Computed values

formula & space group & case & lab value & functional & remark & result \\
\hline
CuPbSeTe & Pmc2_1 & using the SnPbSeTe cell parameters & - & TM & - & density of states within about 0.4 eV of the Fermi energy 0.803 states/eV per atom \\
Ti2Zr3WC3 & P3m1 & - & - & HSE06 & - & theoretical E_gap 0.00 eV \\
Mg2Ge2PBi3 & C2 & [001], [010] shear strain component = +6.75% & - & SOGGA & doubtful: differences from other cells or methods may come from unequal k-meshes, smearings or other settings & minimum optical phonon frequency ω_min at the Γ point (imaginary modes negative) 35.17 cm⁻¹ \\
HfPdAgCd & F-43m & - & - & PET-OMat-S (machine-learned potential) & - & formation energy from the elements -0.28 eV/atom \\
Ba2Ni3Ga & Pmm2 & - & - & r²SCAN & - & density of states within about 0.2 eV of the Fermi energy 0.797 states/eV per atom; Hill shear modulus 21.32 GPa; E_Hill 56.64 GPa; isotropic Poisson ratio (VRH) 0.328; isotropic aggregate V_P 3.677 km s⁻¹; v_t (polycrystal) 1.860 km s⁻¹ \\
ScAu2Sb & P4/mmm & - & - & r²SCAN & - & theoretical E_gap 0.00 eV \\
SiSnGe2O8 & Imm2 & - & - & r²SCAN & - & formation energy from the elements -2.02 eV/atom \\
Hf2ZrS6 & Cm & uniaxial [100] strain of +2% & - & r²SCAN+D3(BJ)-ATM+SOC & - & mean atomic volume 22.4 Å3/atom \\
Ti3S3Se2Te & R3 & - & - & r²SCAN+D3(BJ) & without LO-TO splitting & highest Γ-point phonon frequency 362 cm⁻¹ \\
PdSiS3 & C2/m & - & - & HSE06 & - & theoretical minimum direct band gap 2.590 eV \\
Hf4N & Pm-3m & - & - & HSE03 & - & mean atomic volume 18.3 Å3/atom \\
Sr3Ga3Ge2SbO14 & P321 & - & - & HSE06 & - & formation energy from the elements -2.24 eV/atom \\
La2Pd2SnAs & P-6m2 & at a pressure of 2 GPa & - & r²SCAN+SOC & - & density of states within about 0.2 eV of the Fermi energy 0.474 states/eV per atom \\
Ba2SrIn4O9 & R32 & - & - & PBEsol & - & Hill shear modulus 41.39 GPa; E_Hill 111.0 GPa; elastic stiffness coefficient c11 196.4 GPa; elastic stiffness coefficient c12 97.15 GPa; elastic stiffness coefficient c13 60.30 GPa; elastic stiffness coefficient c33 214.8 GPa \\
NaICl2 & C2/c & biaxially strained by +2% in the (001) plane, cell otherwise fixed & - & r²SCAN & without LO-TO splitting & highest Γ-point phonon frequency 256 cm⁻¹ \\
ZrTiPd & P4/nmm & - & - & r²SCAN-L & - & mean atomic volume 18.1 Å3/atom \\
Ti2W3 & R-3m & - & - & r²SCAN+SOC & - & density of states within about 0.2 eV of the Fermi energy 1.076 states/eV per atom \\
YCuTe2 & P-3m1 & - & - & HSE06 & - & theoretical minimum direct band gap 1.511 eV \\
ordered Ti0.25Hf0.25Zr0.5 & Cmmm & - & - & HSE06 & doubtful: it includes the strain energy of another functional's geometry & formation energy from the elements 0.17 eV/atom \\
ordered NiAl0.75In1.25 & P-43m & - & - & MS1 & - & mean atomic volume 17.7 Å3/atom \\
MgCdZnTe3 & Imm2 & - & - & OFR2 & - & mean atomic volume 31.5 Å3/atom \\
Fe2P2O7 & C2/m & - & - & MACE-MPA-0 (machine-learned potential) & doubtful: it relaxed to a cell whose proportions differ from the given one's by over 8%; without LO-TO splitting & highest Γ-point phonon frequency 1041 cm⁻¹ \\
MgHg3TeSe3 & Cm & - & - & evGW0@r²SCAN & - & theoretical E_gap 0.55 eV \\
Na2ThAs2 & P-3m1 & -1.2% biaxial strain parallel to (11-20) & - & PBEsol & without LO-TO splitting & highest Γ-point phonon frequency 202 cm⁻¹ \\
CaF2 & Fm-3m & -0.75% uniaxial strain along [111] & unstrained CaF2 (fluorite, Fm-3m): highest zone-centre phonon = 320 cm⁻¹ (Raman spectroscopy) & PBEsol & without LO-TO splitting & highest Γ-point phonon frequency 322 cm⁻¹ \\
SrThF6 & Fm-3m & - & - & HISS & - & isotropic Poisson ratio (VRH) 0.339 \\
hafnium(IV) sulfide & R-3m & uniaxial [0001] strain of -0.5% & unstrained HfS2 (C6): band gap = 1.96 eV (indirect) & vdW-DF-C09 & - & theoretical E_gap 0.62 eV \\
LaNi2P2 & I4/mmm & at a pressure of 2.5 GPa & LaNi2P2 (I4/mmm) at ambient pressure: resistivity = 152 μΩ cm (polycrystal, 300 K, four-probe ac) & PBEsol & - & bulk resistivity at room temperature 21.4 uOhm cm \\
NiAu2CuSn2 & Immm & uniaxial [001] strain of +1.5% & - & PET-OMat-S (machine-learned potential) & - & strain energy 1.241 meV per atom; uniaxial stress (tension positive) 1.457 GPa \\
TiIr2Cu & P4/mmm & - & - & PBEsol & - & formation energy from the elements -0.51 eV/atom \\
Ti3InZn2 & P4/mmm & - & - & PBEsol & - & formation energy from the elements -0.21 eV/atom \\
AgMnInS3 & P1 & +1% biaxial strain in the (001) plane & - & HSE06 & - & mean atomic volume 24.2 Å3/atom \\